Computed values

tetragonal TaIr₈ intermetallic (I4/mmm, no. 139) was studied in MACE-MPA-0 (machine-learned potential) (remark: without LO-TO splitting), where its ω_max(Γ) equals 177 1/cm. Within DFT-PBEsol, CoPt2Cu (P4/mmm) (remark: without LO-TO splitting) is found to have an ω_max(Γ) of 258 1/cm. cubic V₆RuCo intermetallic (Pm3̄, no. 200) was studied in DFT-PBEsol (remark: without LO-TO splitting), where its ω_max(Γ) equals 366 1/cm. trigonal BaSrLi₂P₂ (barium strontium lithium phosphide) (P3̄m1, no. 164) was studied in MACE-MPA-0 (machine-learned potential) (remark: without LO-TO splitting), where its ω_max(Γ) equals 324 1/cm. orthorhombic ScWN₃ (scandium tungsten nitride) (Pmc2₁, no. 26) was studied in PET-MAD-S 1.6 (machine-learned potential) (remark: without LO-TO splitting), where its ω_max(Γ) equals 921 1/cm. Within Stillinger-Weber (force field), tetragonal Zn₄CdS₃Se₂ (I4̄m2, no. 119) (remark: without LO-TO splitting) is found to have an ω_max(Γ) of 454 1/cm. Within optB88-vdW, rhombohedral carbonyl sulfide (R3m, no. 160) (remark: without LO-TO splitting) is found to have an ω_max(Γ) of 1947 1/cm. Measurements on COS (R3m) find a highest zone-centre phonon of 2004 cm⁻¹ (film, 65 K, infrared transmission at normal incidence). Within PET-MAD-S 1.6 (machine-learned potential), tetragonal MgZrPd₂ intermetallic (P4/mmm, no. 123) (remark: without LO-TO splitting) is found to have an ω_max(Γ) of 270 1/cm. Within PET-OMat-S (machine-learned potential), cubic Ti₆NiPt intermetallic (Pm3̄, no. 200) (remark: without LO-TO splitting) is found to have an ω_max(Γ) of 313 1/cm. orthorhombic Ge₂Te₂Se (Cmc2₁, no. 36) was studied in SevenNet-l3i5 (machine-learned potential) (remark: doubtful: it relaxed to a cell whose proportions differ from the given one's by over 8%; without LO-TO splitting), where its ω_max(Γ) equals 180 1/cm. tetragonal BiSnAu₈Ba₄As₆ (I4̄2m, no. 121) was studied in PET-OMat-S (machine-learned potential) (remark: without LO-TO splitting), where its ω_max(Γ) equals 179 1/cm. tetragonal WRh₃ intermetallic (I4/mmm, no. 139) was studied in HSEsol (remark: without LO-TO splitting), where its ω_max(Γ) equals 251 1/cm. Within DFT-HSE06, tetragonal Tl₂MgH₄ (thallium magnesium hydride) (I4/mmm, no. 139) (remark: without LO-TO splitting) is found to have an ω_max(Γ) of 1205 1/cm. rhombohedral ScYO₃ (scandium yttrium oxide) (R3̄, no. 148) was studied in MACE-MPA-0 (machine-learned potential) (remark: without LO-TO splitting), where its ω_max(Γ) equals 583 1/cm. Within DFT-PBEsol, cubic ScPtAuAl intermetallic (F4̄3m, no. 216) (remark: without LO-TO splitting) is found to have an ω_max(Γ) of 260 1/cm. tetragonal VFe₆Ir intermetallic (P4/mmm, no. 123) was studied in SevenNet-0 (machine-learned potential) (remark: without LO-TO splitting), where its ω_max(Γ) equals 228 1/cm. trigonal Mn₂Rh₃As (manganese rhodium arsenide) (P3̄m1, no. 164) was studied in PET-OMat-S (machine-learned potential) (remark: without LO-TO splitting), where its ω_max(Γ) equals 239 1/cm. orthorhombic Ta₅VCoSb (tantalum vanadium cobalt antimonide) (Pmm2, no. 25) was studied in DFT-PBEsol (remark: without LO-TO splitting), where its ω_max(Γ) equals 261 1/cm. full-Heusler AlFe₂V (+1% biaxial strain in the (001) plane) was studied in DFT (LDA) (remark: without LO-TO splitting), where its ω_max(Γ) equals 393 1/cm. cubic Cs₂NbI₆ (cesium niobium iodide) (Fm3̄m, no. 225) was studied in DFT-PBEsol (remark: without LO-TO splitting), where its ω_max(Γ) equals 184 1/cm. orthorhombic Li₂AgSb (lithium silver antimonide) (Amm2, no. 38) was studied in PET-MAD-S 1.6 (machine-learned potential) (remark: without LO-TO splitting), where its ω_max(Γ) equals 315 1/cm. Within MACE-MPA-0 (machine-learned potential), cubic KBaTa₂O₆ (potassium barium tantalum oxide) (Fm3̄m, no. 225) (remark: without LO-TO splitting) is found to have an ω_max(Γ) of 698 1/cm. Within MACE-MPA-0 (machine-learned potential), orthorhombic Th₄N₂As₂SO (C222, no. 21) (remark: without LO-TO splitting) is found to have an ω_max(Γ) of 503 1/cm. Within PET-MAD-S 1.6 (machine-learned potential), tetragonal ZnAg₂SiS₄ (I4̄, no. 82) (remark: without LO-TO splitting) is found to have an ω_max(Γ) of 473 1/cm.